Computed values

rhombohedral BaOsF<sub>6</sub> in #166, at p = 2.5 GPa by PBEsol (remark: doubtful: the result may have an error that comes from the set-up or the analysis) -> maximum local spin moment 1.141 μB
orthorhombic IrCr<sub>2</sub>SbO<sub>8</sub> in #65, uniaxial strain ε = +0.75% along [001] by HSE06 (remark: doubtful) -> maximum local spin moment 2.802 μB
monoclinic Cr<sub>2</sub>Cu<sub>2</sub>SbS<sub>6</sub> in #12, magnetic configuration: parallel by LDA -> maximum local spin moment 2.570 μB
monoclinic NiGa<sub>2</sub>S<sub>4</sub> in #12, (001) biaxial strain, ε = -1.5% by HSE06+D3(BJ) -> maximum local spin moment 1.466 μB
cubic Rb<sub>2</sub>HgRuF<sub>6</sub> in #225 by r²SCAN -> maximum local spin moment 1.601 μB
cubic Cs<sub>2</sub>NpBr<sub>6</sub> in #225 by MS-PBEl -> maximum local spin moment 3.094 μB
MnC18N5H16O4 in P-1, +1.5% uniaxial strain along [001] by LDA+U -> maximum local spin moment 3.717 μB
Hf3CrN4 in R-3m by HSE06 -> maximum local spin moment 2.357 μB
Rb2MoBr5I in I4mm by mBEEF -> maximum local spin moment 1.779 μB
CuFeS2 in I-4, +1.5% uniaxial strain along [001] by optB88-vdW (remark: doubtful: the cell may not be fully relaxed) -> maximum local spin moment 2.783 μB; vs experiment: unstrained CuFeS2 (chalcopyrite, tetragonal, I-42d): ordered moment = 3.85 μB (for Fe, powder neutron diffraction)
trigonal KMoOsO<sub>6</sub> in #163 by r²SCAN -> maximum local spin moment 2.062 μB, energy relative to the ordered P312 structure -0.018 meV atom⁻¹
RbAmO2F2 in R-3m, +1.5% biaxial strain in the (11-20) plane by HSE12s -> maximum local spin moment 3.595 μB
rhombohedral LiLa<sub>2</sub>FeO<sub>6</sub> in #148, (11-20) biaxial strain, ε = -3% by PBEsol+U (remark: not the ground state) -> maximum local spin moment 2.775 μB
wolframite-type MnMoO4 in P2/c, -1.5% biaxial strain in the (001) plane by PBEsol+U -> maximum local spin moment 4.449 μB
Rb2VCl2Br4 in I4/mmm, spins parallel by r²SCAN -> maximum local spin moment 1.029 μB
tetragonal Pb<sub>4</sub>MnSe<sub>2</sub>Te<sub>3</sub> in #107, (001) biaxial strain, ε = +2.4% by HSE06 (remark: not the ground state) -> maximum local spin moment 4.665 μB, E<sub>strained</sub> − E<sub>unstrained</sub> 11.89 meV atom⁻¹, half-trace of the in-plane stress tensor (compression negative) 2.383 GPa
orthorhombic CaMnO<sub>3</sub> in #63 by r²SCAN -> maximum local spin moment 2.325 μB; vs experiment: CaMnO3 (orthorhombic perovskite, Pnma): ordered moment = 2.75 μB (for Mn)
hexagonal W<sub>2</sub>Fe<sub>3</sub>Si in #194, magnetic configuration: parallel by rMS-RPBEl -> maximum local spin moment 1.669 μB
rhombohedral Mn<sub>3</sub>Cu<sub>3</sub>Se<sub>8</sub> in #166, 120-degree spin ordering by r²SCAN -> maximum local spin moment 3.510 μB
tetragonal Mn<sub>2</sub>PbAl in #123 by PBEsol (remark: doubtful: the cells may differ in a second way, such as a distortion that only some of them made, so their differences needn't come from the stated change) -> maximum local spin moment 2.973 μB
CaFeAs2O6 in R3 by PBEsol -> maximum local spin moment 3.829 μB, optical transition energy (median) 1.532 eV
monoclinic Ca<sub>2</sub>MnS<sub>3</sub> in #12 by TASK -> maximum local spin moment 4.548 μB
orthorhombic U<sub>3</sub>O<sub>8</sub> in #65, (010) biaxial strain, ε = +2.25% by HSE06 -> maximum local spin moment 0.848 μB, E<sub>strained</sub> − E<sub>unstrained</sub> 18.69 meV atom⁻¹, half-trace of the in-plane stress tensor (compression negative) 8.438 GPa
monoclinic HfZr<sub>2</sub>VN<sub>4</sub> in #8, uniaxial strain ε = -1.5% along [100] by HISS -> maximum local spin moment 2.014 μB